## GePd6Si2 [P-62m]
MACE-MPA-0 (machine-learned potential) results
mean atomic volume: 14.8 Å3/atom

## AlO3Ti [P3m1], at the lattice parameters of AlYO3
PBE+D3(BJ) results
nearest-neighbor distance averaged over all atoms: 1.917 Å
⟨d⟩ from the Ti site to its 6 NNs: 2.135 Å

## trigonal tellurium
PBE results
remark: without LO-TO splitting
maximum zone-center phonon frequency (no LO-TO splitting): 130 cm-1
experiment: highest zone-centre phonon 144 cm⁻¹ (crystalline tellurium (helical chains), Raman spectroscopy)

## AlB2P2Sb [P3m1]
MACE-MPA-0 (machine-learned potential) results
remark: without LO-TO splitting
maximum zone-center phonon frequency (no LO-TO splitting): 578 cm-1

## BrClCsISn [P4/mmm], +2.4% uniaxial deformation along [100], cell otherwise fixed
PBE results
remark: doubtful
strain energy per atom: 2.643 meV/atom

## In2Sc3Al3N8 [Cm]
SevenNet-0 (machine-learned potential) results
mean atomic volume: 13.4 Å3/atom

## MoO6W [Pmma], (100)-plane biaxial strain: +1%
PBE results
distance from oxygen to the furthest atom in its first coordination sphere: 1.930 Å
strain perpendicular to the (100) plane: -0.119 %

## Ga2Li [P6/mmm]
PBEsol results
lattice parameter c: 3.008 Å
⟨d⟩ from the Li site to its 12 NNs: 2.922 Å

## CaCu2O2 [I4_1/amd], (001)-plane biaxial strain: -2%
PBE results
lattice constant a: 5.231 Å
lattice parameter c: 9.637 Å
ρ: 5.016 g/cm3
nearest-neighbor distance averaged over all atoms: 1.947 Å
d_min(Cu–first shell): 1.862 Å
distance from copper to the furthest atom in its first coordination sphere: 1.862 Å

## PtRu2 [C2/m], +6.75% shear, axes [001] and [010]
PBEsol results
D(E) averaged from about 0.2 eV below to about 0.2 eV above EF: 0.931 states/eV per atom
strain energy per atom: 28.65 meV/atom
tangential stress: 9.775 GPa

## AlN3Sc2 [Immm], (001)-plane biaxial strain: -0.5%
PBE results
effective mass of electrons: 0.31 m_e

## AlGd3S4Se2 [Cmc2_1]
PBE+U results
magnetization M: 2.10 Bohr magnetons per atom

## GeO7Sc2Sn [Cm]
MACE-MPA-0 (machine-learned potential) results
B0: 117 GPa

## CdCu2MgO4 [Pm]
r2SCAN results
mean atomic volume: 12.4 Å3/atom

## cubic perovskite potassium magnesium hydride
PBEsol results
remark: without LO-TO splitting
maximum zone-center phonon frequency (no LO-TO splitting): 1221 cm-1

## NbW [R-3m]
PBE results
heat of formation: 0.41 eV/atom